Crystal	Space group	Case	Method	Remark	Result	experiment
Au1 Ir4 Sn5	P4/mmm	-	DFT (LDA)	doubtful	near-Fermi-level density of states (DOS, window half-width ≈ 0.2 eV) 0.610 states/eV per atom	-
Bi4 Ca4 Cs1 K2 Rb1	I4mm	fixed CsRbK2Ca4Sb4 cell	hybrid DFT (HSE06)	-	theoretical E_g^dir 1.690 eV	-
Co1 Ni2 Sb8	P-1	-	DFT-PBEsol	without LO-TO splitting	highest Γ-point phonon frequency 269 cm^-1	-
Al1 Ga2 In2 Sb5	I-4m2	-	DFT-PBEsol	doubtful: it relaxed to a cell whose proportions differ from the given one's by over 8%	volume per atom 31.0 A^3/atom	-
Cd4MgHgSe4Te2	Pmm2	at 4.5 GPa	optB88-vdW	doubtful: the cell isn't fully relaxed	volume per atom 29.2 A^3/atom	-
LiS2	Pa-3	-	DFT (LDA)	-	near-Fermi-level density of states (DOS, window half-width ≈ 0.4 eV) 0.801 states/eV per atom	-
Mo5 Nb2	C2/m	-	DFT (r2SCAN)	-	⟨d⟩ from the Nb site to its 14 NNs 2.951 Å	-
beta-tungsten monoboride	-	under uniaxial strain of -0.8% in the [010] direction	hybrid DFT (HSE06)	-	volume per atom 10.2 A^3/atom	unstrained WB (I41/amd): volume 10.27 Å³/atom (diffraction)
Mo2 O6 Ti1 V1	R3	-	mBEEF	doubtful	magnetic moment 0.44 μB per atom	-
Ag1 In2 Sb1	P4/mmm	-	DFT-PBEsol	-	volume per atom 25.1 A^3/atom	-
Ba5BiPO2	Cm	-	DFT (r2SCAN)	-	b-axis lattice constant 5.506 Å; c 7.851 Å; density 5.432 g cm⁻³; cell angle beta (conventional cell) 108.4 deg	-
Cu1 Ga1 Mn1 S3	P1	moments alternating up-down-up-down	PBEsol+U	-	maximum spin magnetic moment on a single atom 4.177 μ_B; energy relative to the ferromagnetically initialized state -4.807 meV per Mn atom	-